Compound; Symmetry; Case; Method; Remark; Average volume per atom [A^3/atom]; lab value
AsBe2K2P; P-6m2, #187; -; SCAN; -; 21.6; -
hexagonal Mg2Ni; P6222; -; EAM (force field); doubtful: it relaxed to a cell whose proportions differ from the given one's by over 8%; 19.2; volume = 17.25 Å³/atom (diffraction)
alpha-elemental tin; Fd-3m, #227; -; r²SCAN+D3(BJ); -; 34.7; volume = 34.19 Å³/atom (diffraction)
CoFe2Ir3Pt2; Pmm2, #25; ε_biax = -1% in the (010) plane; CHGNet 0.3.0 (machine-learned potential); -; 13.5; -